Calculated properties

sphalerite zinc telluride
functional: GGA-PBE
atomic volume: 30 Å3/atom
experimental value: volume 28.22 Å³/atom (diffraction)

tetragonal LuYAl2O6 in #123
functional: GGA-PBE
atomic volume: 10 Å3/atom

hexagonal MoVS4 in #187, +1% [1-100] uniaxial strain
functional: rev-vdW-DF2
atomic volume: 18 Å3/atom

NaCl-type lithium iodide, at p = 4 GPa
functional: GGA-PBE
atomic volume: 24 Å3/atom
experimental value: LiI (Fm-3m) at ambient pressure: volume 27.00 Å³/atom (diffraction)

orthorhombic Ti2PtNiSi2 in #31, -0.75% (010) biaxial strain
functional: GGA-PBEsol
atomic volume: 14 Å3/atom

monoclinic Y2GeSiO7 in #8, +3% [001] uniaxial strain
functional: GGA-PBE
atomic volume: 14 Å3/atom

rhombohedral PFeNi2O6 in #146
functional: MACE-MPA-0 (machine-learned potential)
atomic volume: 9 Å3/atom

tetragonal ordered Ba0.5Sr0.5HfO3 in #123
functional: PET-OMat-S (machine-learned potential)
atomic volume: 14 Å3/atom

Sc5Al3N8 in R-3m, -3% uniaxial strain along [1-100]
functional: SevenNet-l3i5+D3(BJ) (machine-learned potential)
atomic volume: 10 Å3/atom

rhombohedral Zr2V3N5 in #166
functional: GGA-PBEsol
atomic volume: 10 Å3/atom

rhombohedral Zn3GeO4 in #160
functional: rev-vdW-DF2
atomic volume: 13 Å3/atom

trigonal ordered Sn0.5Si0.5C in #156, +1.5% [1-100] uniaxial strain
functional: PET-MAD-S 1.6 (machine-learned potential)
atomic volume: 13 Å3/atom

orthorhombic Hf2CoNi2Si4 in #44, at p = 3 GPa
functional: GGA-PBE
atomic volume: 15 Å3/atom

trigonal CdZn2S3 in #156, -3% [11-20] uniaxial strain
functional: CHGNet 0.3.0 (machine-learned potential)
atomic volume: 22 Å3/atom

tetragonal BaSrHfNbO6 in #119
functional: GGA-PBE
atomic volume: 14 Å3/atom

6H-silicon carbide in #186, -1.5% [0001] uniaxial strain
functional: Tersoff (force field)
atomic volume: 10 Å3/atom
experimental value: unstrained SiC (6-layer polytype, P63mc): volume 10.36 Å³/atom (diffraction)

tetragonal Sr2NbSnO6 in #123, at p = 2.5 GPa
functional: MACE-MPA-0 (machine-learned potential)
atomic volume: 14 Å3/atom

Sc in Fm-3m
functional: GGA-PBEsol
atomic volume: 24 Å3/atom
experimental value: volume 23.41 Å³/atom (diffraction)

orthorhombic CoNi2Cu3 in #47, -3% [010] uniaxial strain
functional: GGA-PBE
atomic volume: 11 Å3/atom

zinc blende Si0.5Ge0.5 in #216
functional: WC
atomic volume: 21 Å3/atom

cubic GaAlC in #216
functional: GGA-PBEsol
atomic volume: 14 Å3/atom

hessite (silver telluride), +1.5% (001) biaxial strain
functional: GGA-PBEsol
atomic volume: 22 Å3/atom
experimental value: unstrained Ag2Te (P21/c): volume 22.56 Å³/atom (297 K, diffraction)

rhombohedral CrBi2SnO6 in #146
functional: SevenNet-0 (machine-learned potential)
atomic volume: 14 Å3/atom

rhombohedral Zr3Si3N8 in #146, -4.5% (0001) biaxial strain
functional: GGA-PBEsol
atomic volume: 11 Å3/atom

orthorhombic RuPd2Ir3Si3 in #38
functional: GGA-PBEsol
atomic volume: 14 Å3/atom

hexagonal-diamond germanium, -0.75% [11-20] uniaxial strain
functional: Tersoff (force field)
atomic volume: 23 Å3/atom
experimental value: unstrained Ge (Fd-3m): volume 22.64 Å³/atom (298 K, diffraction)

monoclinic ordered Hf0.125Ti0.875Si in #8, -1.6% [010] uniaxial strain
functional: DFT-LDA
atomic volume: 14 Å3/atom

paraelectric lithium niobate, +0.5% (11-20) biaxial strain
functional: GGA-PBE
atomic volume: 11 Å3/atom
experimental value: unstrained LiNbO3 (R-3c): volume 10.29 Å³/atom (diffraction)

hexagonal Mn5Si3 in #193, +3% (0001) biaxial strain
functional: GGA-PBE
atomic volume: 12 Å3/atom
experimental value: unstrained Mn5Si3 (P63/mcm): volume 12.44 Å³/atom (diffraction)

tetragonal K2Mg2SbBi in #99
functional: PET-OMat-S (machine-learned potential)
atomic volume: 34 Å3/atom

monoclinic ordered SnTe1.5S0.5 in #8, +1.5% (010) biaxial strain
functional: r2SCAN+D3(BJ)
atomic volume: 31 Å3/atom

In2GaAlO6 in Cm, -1.2% biaxial strain in the (100) plane
functional: GGA-PBEsol
atomic volume: 11 Å3/atom